Formula & Symmetry & System & expt. & Theory & Remark & Mean atomic volume [Å³ per atom] \\
\hline
Fe$_2$MnPt$_2$Ni & P4mm & - & - & r²SCAN & not the ground state & 13.4 \\
Al$_4$N$_2$PAs & Amm2 & - & - & PET-OMat-S (machine-learned potential) & - & 15.5 \\
ScInTe$_2$ & P$\bar{3}$m1 & periodic 3/3 multilayer & - & r²SCAN & - & 30.6 \\
AgGaSeS & P$\bar{4}$m2 & periodic 2/2 multilayer & - & SevenNet-0+D3(BJ) (machine-learned potential) & - & 22.8 \\
MgCdHg2Se4 & Pmm2 & - & - & r²SCAN & - & 28.6 \\
ScAlTe$_2$ & P$\bar{3}$m1 & periodic 4/4 multilayer & - & mBEEF & - & 25.5 \\
BaSr$_2$CaIr$_4$ & Pm & periodic 2/2 multilayer & - & r²SCAN & - & 27.8 \\
MnV2Mo & Immm & - & - & PET-OMat-S (machine-learned potential) & - & 13.3 \\
CsKAgF$_5$ & Pmm2 & periodic 2/2 multilayer & - & r²SCAN & - & 20.1 \\
Bi₄SSeTe & R3m, rhombohedral & 1 + 1 superlattice & - & GFN1-xTB (tight binding) & - & 27.7 \\
ZrTiSe$_4$ & P2/m & - & volume = 23.13 Å³/atom (diffraction) & rev-vdW-DF2 & - & 23.2 \\
Hf$_2$Fe$_2$Ir$_2$AlGa & P$\bar{4}$m2 & periodic 1/1 multilayer & - & HSE06 & - & 14.5 \\
NiPtZn$_6$ & P4/mmm & periodic 1/1 multilayer & - & optB88-vdW & - & 13.4 \\
V$_4$MoWMnFe & Pmm2 & periodic 1/1 multilayer & - & r²SCAN & doubtful: the cells may be in different spin or electronic states, so their differences needn't come from the stated change & 13.0 \\
Nb$_6$CoRh & Pm$\bar{3}$ & periodic 1/1 multilayer & - & HSE06 & - & 16.4 \\
Mg3ZnSe2S2 & Cmm2 & 1 + 1 superlattice & - & vdW-DF2 & - & 25.1 \\
Hf$_3$Zr$_3$Pt$_4$Ni$_2$ & P$\bar{1}$ & periodic 2/2 multilayer & - & HSE06 & - & 18.0 \\
Hf$_2$V$_4$AsP & C2/m & periodic 2/2 multilayer & - & PBEsol & - & 15.0 \\
MgHfZrIn & Pmmm & periodic 2/2 multilayer & - & HSE06 & - & 21.6 \\
Fe3AlGe2 & P4/mmm & - & - & PBEsol & - & 11.6 \\
ScIr$_2$Ge & I4/mmm & - & - & SevenNet-0 (machine-learned potential) & - & 15.5 \\
Ir$_2$Co$_3$Ni$_3$ & Pmn2$_1$ & periodic 2/2 multilayer & - & r²SCAN & - & 11.7 \\
WV$_4$ & I4/m & - & - & PBEsol & - & 13.6 \\
TaNbPd$_2$ & Pmma & periodic 1/1 multilayer & - & HSE06 & - & 16.4 \\
FrCsPtH$_2$ & P4/mmm & periodic 2/2 multilayer & - & r²SCAN & - & 27.1 \\
ZrTiO$_4$ & Pmma & periodic 2/2 multilayer & - & rigid-ion Morse (force field) & - & 11.8 \\
Al$_3$BiTe$_2$ & I4/mmm & - & - & r²SCAN & - & 25.2 \\
Ti$_4$CrWAl$_2$Ga$_2$ & Pm & periodic 4/4 multilayer & - & PET-OMat-S (machine-learned potential) & - & 16.0 \\
TiNi4 & R-3m & - & - & HSE06 & doubtful: the cell isn't fully relaxed & 12.3 \\
BaCuAs & Cmcm & - & - & r²SCAN & - & 29.6 \\
Ti$_6$AlSn & P$\bar{6}$m2 & periodic 1/1 multilayer & - & HSE06 & - & 17.1 \\
Ti2ZnN & Cmcm & - & - & PBEsol & - & 12.3 \\